DFT results

* AlCu2GaO4 (C2/m, No. 12): PBE (remark: doubtful) bulk modulus 158 GPa
* double perovskite strontium magnesium tungstate (I4/m, No. 87), -3.6% biaxial strain parallel to (001), zero out-of-plane strain: PBE (remark: doubtful) hole mass (harmonic mean over directions) 2.240 m_e
* caesium hexachlorogermanate (Fm-3m, No. 225), biaxially strained by -1.5% in the (001) plane: PBE volume 31.6 Å³/atom; vs measured: unstrained Cs2GeCl6 (Fm-3m): volume 29.56 Å³/atom (diffraction)
* Pd6GeSi2 (P-6): PET-MAD-S 1.6 (machine-learned potential) shear modulus (Hill average) 41.57 GPa, Young's modulus (Hill average) 115.0 GPa, elastic constant C11 224.1 GPa, elastic constant C12 147.2 GPa, elastic constant C13 150.0 GPa, elastic constant C33 165.8 GPa